Calculations on In4NaI5 in R-3m, #166 (+3.6% biaxial strain in the (0001) plane) with PBE0 yield a computed minimum vertical band gap of 2.767 eV.

With DFT (PBEsol), we obtain for In2PtCe in Cmcm, #63 a magnetic moment of 0.14 μB per atom.

With r²SCAN+D3(BJ), we obtain for TiAsSe4 in P2/m an average DOS within approximately ±0.2 eV of the Fermi level of 0.424 states/eV per atom.

With DFT (PBEsol), we obtain for Pt2Ru2GeSi3 in Pm a V/N of 14.3 Å³ per atom.

With B3LYP, we obtain for Sr3MoO6 in P21/c a computed minimum vertical band gap of 4.212 eV.

Calculations on SrPdPb3 in I4mm with WC (remark: doubtful) yield an average DOS within approximately ±0.2 eV of the Fermi level of 0.388 states/eV per atom.

Calculations on InPO in C2/m, #12 with rev-vdW-DF2 (remark: without LO-TO splitting) yield a highest optical phonon frequency at Γ of 480 1/cm.

Calculations on Pd2TeSeO6 in Cm, #8 (+2% uniaxial strain along [010]) with GW (G0W0@HSE06) yield a computed electronic band gap of 3.11 eV.

With PBEsol+SOC, we obtain for Ag8Nb in I4/mmm, #139 a computed electronic band gap of 0.00 eV.

Calculations on AlNi2Sc3 in P4/mmm, #123 with PET-OMat-S (machine-learned potential) (remark: without LO-TO splitting) yield a highest optical phonon frequency at Γ of 286 1/cm.

Calculations on Al8Ta2W in C2/m, #12 (-3% uniaxial strain along [001]) with OFR2 yield an average DOS within approximately ±0.4 eV of the Fermi level of 0.379 states/eV per atom.

Calculations on AlCu4Ti5 in P4/mmm, #123 (on the lattice of Ti5Ru4Al) with BLYP yield a computed electronic band gap of 0.00 eV.

Calculations on cubic TaRbO3 (on the lattice of KTaO3) with r²SCAN0 yield a computed minimum vertical band gap of 4.989 eV.

Calculations on NbMo4N4 in I4/m, #87 with DFT (r2SCAN) yield a ρ of 9.072 g/cc, an average distance from each atom to its closest neighbor of 2.152 Å, a lattice parameter a of 6.770 Å, a lattice constant c of 4.256 Å and an avg. NN distance at the Mo site (5 neighbors) of 2.182 Å.

With DFT (r2SCAN), we obtain for TaMo2TiSi4 in Pmm2, #25 (+2.4% biaxial strain in the (100) plane) a lattice parameter a of 3.047 Å, a lattice constant b of 8.149 Å, a lattice constant c of 4.900 Å, a ρ of 7.277 g/cc, an average distance from each atom to its closest neighbor of 2.616 Å and a minimum first-shell coordination distance d_min of Si of 2.580 Å.

Calculations on ordered HfPtS1.5Se2.5 in P3m1, #156 with HSE12s yield a computed electronic band gap of 0.75 eV.

With hybrid DFT (HSE06), we obtain for Cd4Sb2Se in I4/mmm (on the lattice of Cd4Sb2S) an average DOS within approximately ±0.2 eV of the Fermi level of 0.305 states/eV per atom.

With DFT (r2SCAN), we obtain for GaCoV2 in Immm, #71 a longest Ga bond length in the first coordination shell of 3.002 Å.

As measured, unstrained NbS2 (phase not stated) has a band gap of 0 eV (a metal, no gap). With rev-vdW-DF2, we obtain for 1T-NbS2 in P-3m1 (+2% uniaxial strain along [11-20], other dimensions held) a computed electronic band gap of 0.00 eV.

Calculations on Mg3SnGe5P6 in Cm with PET-OMat-S (machine-learned potential) yield a ΔH_f of -0.19 eV per atom.

Calculations on Hf3Fe2Si4 in C2/m, #12 with DFT (r2SCAN) yield a ΔH_f of -0.63 eV per atom.

Calculations on TeAsBr in C2/m with HSE06+D3 yield an avg. NN distance at the Br site (2 neighbors) of 2.879 Å.

Calculations on Pt2SnS2Se4 in P3m1, #156 (+1.5% uniaxial strain along [0001]) with HSE06+D3(BJ) yield a V/N of 20.4 Å³ per atom.

With DFT-LDA, we obtain for InNi4Pd in P-6m2, #187 a computed electronic band gap of 0.00 eV.

With DFT (r2SCAN), we obtain for Al4CuIr3 in I4/mmm, #139 (I4/mmm order with 50% unlike pairs) an average DOS within approximately ±0.4 eV of the Fermi level of 0.239 states/eV per atom and a relative energy E_rel (reference: P4/mmm ordering) of 0.056 meV/atom.

With rVV10, we obtain for ordered Na0.5Li0.5VS2 in P-3m1, #164 (on the lattice of NaLiTa2S4) a computed minimum vertical band gap of 0.660 eV.

With SevenNet-0 (machine-learned potential), we obtain for AuNb8 in I4/mmm, #139 a bulk modulus B of 174 GPa.

Experimentally, C26H12S8 (P-1) has a volume of 12.85 Å³/atom (113 K, diffraction). Calculations on C26H12S8 in P-1, #2 with rVV10 yield a V/N of 12.5 Å³ per atom.

Calculations on C10H4N2S2 in P-1, #2 with GLLB-SC yield a computed electronic band gap of 2.63 eV.

Calculations on C4H6N6Se3 in C2/c, #15 with rVV10 (remark: doubtful) yield a m_e* of 6.44 m_e.

Calculations on C6H4ClNO in P21, #4 (at 1.5 GPa) with r²SCAN+D3(BJ) yield a lattice parameter a of 6.589 Å, a lattice constant c of 11.23 Å, a ρ of 1.790 g/cc, an average distance from each atom to its closest neighbor of 1.199 Å, a minimum first-shell coordination distance d_min of H of 1.078 Å and a longest H bond length in the first coordination shell of 1.081 Å.

In the lab, RhV (P4/mmm) at ambient pressure shows a volume of 13.58 Å³/atom (diffraction). Calculations on RhV in P4/mmm, #123 (at 9 GPa) with rMS-RPBEl yield a V/N of 13.0 Å³ per atom.